Q: What does PBE give for a Sb atom occupying a Te lattice site (next to 6 Pb) in EuPb3Te4 in #221 (doped with 6.25% antimony)?
A: The lattice constant a is 6.565 Å, the mean distance from the doped site to its 6 nearest neighbours is 3.188 Å and the change in volume per atom is -0.433 %.

Q: What does PBE give for Al2As4Ga2InSb in #8 (remark: doubtful: the gap is so narrow that the bands may be inverted)?
A: The mean electron effective mass is 0.03 electron masses.

Q: What does PET-OMat-S (machine-learned potential) give for Ba2Mg4PbSb3 in P-4m2?
A: The elastic Debye temperature is 161.9 K.

Q: What does PET-OMat-S (machine-learned potential) give for the (110) surface plane of AlAsW in #107 (thickness t = 9.3 Å)?
A: The surface energy is 1.5 J/m².

Task: estimate the PBEsol result for a P atom occupying an O lattice site (next to 1 Ge and 2 Sn) in GeO4Sn in #65 (1/16 substitution).
Answer: net spin moment of the cell 1 μB and largest spin moment on one atom 0.312 μB

Q: What does PBEsol give for a freestanding sheet of indium monotelluride (InTe)?
A: The electron affinity is 3.9 eV.

Q: What does PBEsol give for Ga4AlSb5 in R3m?
A: The volume is 29 Å³ per atom.

Task: estimate the PET-OMat-S (machine-learned potential) result for the (010) surface plane of alpha-tin(II) sulfide (thickness t = 8.1 Å).
Answer: surface energy 0.3 J/m²

Task: estimate the LDA result for the (010) surface of MgZn2S3 in Cc (11.5 Å film).
Answer: ionization potential 6.2 eV

Q: What does PBEsol give for the (110) surface plane of zincblende iron mononitride in #216 (thickness t = 7.4 Å) (remark: doubtful)?
A: The surface energy is 1.6 J/m².

In experiments on SnTe (cubic, Fm-3m), the electron affinity is 4.5 eV (298 K).
Q: What does revPBE give for the (001) surface plane of rocksalt tin(II) telluride in #225 (thickness t = 12.6 Å) (remark: doubtful: the k-points may have missed a band edge, or a crossing of bands)?
A: The electron affinity is 3.4 eV.

Task: estimate the LDA result for a S atom occupying a Se lattice site in 1T-tin(IV) selenide (1/18 substitution) (remark: doubtful: it includes the strain energy of another functional's geometry).
Answer: substitution energy -0.2 eV

Q: What does SevenNet-l3i5 (machine-learned potential) give for Ir3Ni2 in #12?
A: The shear modulus (Hill average) is 95.49 GPa and the Young's modulus (Hill average) is 254.7 GPa.

Task: estimate the r²SCAN result for BiSbSeTe2 in #8.
Answer: formation energy -0.3 eV per atom

Q: What does r2SCAN+rVV10 give for the (001) surface plane of scheelite-type sodium perrhenate (thickness t = 11.5 Å)?
A: The electron affinity is 4.6 eV.

Task: estimate the LDA result for gamma-CuTi in #129.
Answer: density of states within about 0.2 eV of the Fermi level 0.578 states/eV per atom and mean Fermi velocity 4.149 10⁵ m/s

Q: What does PBE give for Al3AsIn3P5 in #1?
A: The volume is 24 Å³ per atom.

Experiment gives bulk AlN (P63mc) a band gap of 5.9 eV.
Task: estimate the PBE result for the (10-10) surface plane of w-aluminum nitride (thickness t = 10.7 Å).
Answer: theoretical smallest direct gap 2.809 eV

Q: What does PBE give for FeMnSe2 in #115?
A: The density of states within about 0.2 eV of the Fermi level is 0.630 states/eV per atom, the mean Fermi velocity is 3.118 10⁵ m/s, the spin polarisation near the Fermi level is 18.93 % and the largest spin moment on one atom is 2.040 μB.

Q: What does PBE+D3(BJ) give for a neutral Se-on-Ge antisite defect in a sheet of germanium diselenide (GeSe2) (36 atoms per supercell)?
A: The electron affinity is 4.4 eV.

Measurements on MgO2Zn (alloy, P63mc) find a band gap of 4.5 eV (film).
Q: What does B3LYP give for a neutral Zn-on-Mg antisite defect in MgO2Zn in #166 (28 atoms per supercell)?
A: The theoretical widest gap near the Fermi level is 4.555 eV and the theoretical gap between filled and empty levels is 4.555 eV.

When Cu (Fm-3m) is measured, a = 3.61 Å (fcc, 298 K) and the density is 8.92 g/cm³ (fcc, 298 K).
Q: What does PBE give for copper (Cu) in #225?
A: The lattice constant a is 3.637 Å, the density is 8.775 g/cm³, the mean distance to the nearest neighbour is 2.572 Å and the mean distance from Cu to its 12 nearest neighbours is 2.572 Å.

Q: What does WC give for Ag substituting for Sr in cubic SrF2 in Fm-3m (1 in 8)?
A: The net spin moment of the cell is 1 μB and the largest spin moment on one atom is 0.571 μB.

Q: What does MACE-MPA-0 (machine-learned potential) give for a B atom occupying a C lattice site (site 2 of 6) in C6HfSi5 in #6 (1/12 substitution)?
A: The substitution energy is 1.5 eV.

Experimentally, bulk CdS (P63mc) has a band gap of 2.42 eV.
Q: What does HSE06@PBE give for the (11-20) surface plane of hexagonal cadmium sulphide (thickness t = 8.4 Å)?
A: The theoretical band gap is 2.7 eV.

Q: What does PET-OMat-S (machine-learned potential) give for the (111) surface plane of diamond cubic silicon (d_slab = 12.5 Å, hydrogen termination)?
A: The surface energy relative to the bulk and H2 molecules is 0.065 J/m².

Task: estimate the SCAN result for a neutral Al vacancy (site 5 of 6) in Al12NbTa2Ti in #47 (32-atom supercell, elemental reference states) (remark: doubtful: it includes the strain energy of another functional's geometry).
Answer: formation energy 2.5 eV

Task: estimate the AM05 result for a neutral H interstitial defect in Ge6Si7Sn in #8 (42 atoms per supercell) (remark: doubtful).
Answer: net spin moment of the cell 0.347 μB and largest spin moment on one atom 0.079 μB

In the lab, LiCl (Fm-3m) shows a volume of 17.00 Å³/atom (diffraction).
Q: What does PBEsol give for rocksalt lithium chloride in #225?
A: The volume is 16 Å³ per atom.

Q: What does LDA give for the (010) surface plane of GeSiTi in #43 (thickness t = 10.8 Å)?
A: The work function is 4.2 eV.

Task: estimate the vdW-DF-C09 result for an I atom occupying a Se lattice site (site 3 of 6) in HfS2Se6Sn3 in #156 (1/18 substitution) (remark: doubtful: it includes the strain energy of another functional's geometry).
Answer: substitution energy -0.3 eV

Q: What does r²SCAN give for O6Pb2TaTi in #123?
A: The lattice constant a is 4.003 Å and the lattice constant c is 8.027 Å.